| Compound | Space group | Case | Method | Calculated electronic band gap [eV] | lab value |
|---|---|---|---|---|---|
| MgCd<sub>4</sub>S<sub>4</sub>Te (100) | I-4m2 | 8.6-Å-thick slab | HSE06 | 2.0 | - |
| PdAl<sub>2</sub> (311) | Fm-3m | 8.9-Å-thick slab | r2SCAN | 0.0 | - |
| MgSiO3 | C2/m | - | HSE06@PBE | 6.3 | MgSiO3 (enstatite, Pbca): band gap = 8.8 eV (300 K, normal-incidence specular reflectance) |
| MgCdZnTe<sub>3</sub> | Imm2 | - | LDA+U | 1.4 | - |
| α-quartz GeO2 | P3221 | - | HSE06 | 4.9 | band gap = 6.6 eV (hexagonal, quartz type) |
| Li<sub>3</sub>SbO<sub>4</sub> | I4/mmm | - | PBE+D3(BJ) | 2.0 | - |
| InScO<sub>3</sub> (001) | C2/m | 13.3-Å-thick slab | PBE | 2.5 | - |
| AuAgZn2 | Fm-3m | (110) surface, 4.4 Å film | WC | 0.0 | - |
| Zr2CS MAX phase | P63/mmc | (11-20) surface, 6.8 Å film | PBE | 0.0 | bulk Zr2CS (211 MAX phase, hexagonal, P63/mmc): band gap = 0 eV (metallic, no gap) |
| Sr<sub>2</sub>PdO<sub>3</sub> | Immm | - | PBEsol | 0.2 | - |
| wurtzite AlSb (10-10) | P6<sub>3</sub>mc | 3.8-Å-thick slab | PBEsol | 1.8 | bulk AlSb (F-43m): band gap = 1.6 eV (300 K) |
| TiNbO<sub>4</sub> (010) | Cmmm | 13.6-Å-thick slab | WC | 0.0 | - |
| wurtzite CdSe | P6<sub>3</sub>mc | - | HSE06@PBE | 1.5 | band gap = 1.74 eV (hexagonal) |
| zinc-blende AlP (110) | - | 7.8-Å-thick slab | HSEsol | 2.1 | bulk AlP (F-43m): band gap = 2.45 eV (300 K, indirect) |
| In<sub>3</sub>GaAs<sub>4</sub> | P3m1 | - | PBEsol | 0.0 | In3GaAs4 (alloy, F-43m): band gap = 0.57 eV (13 K, photoluminescence) |
| Be<sub>3</sub>HgS<sub>2</sub>Se<sub>2</sub> (11-20) | R3m | 9.1-Å-thick slab | PBE | 1.4 | - |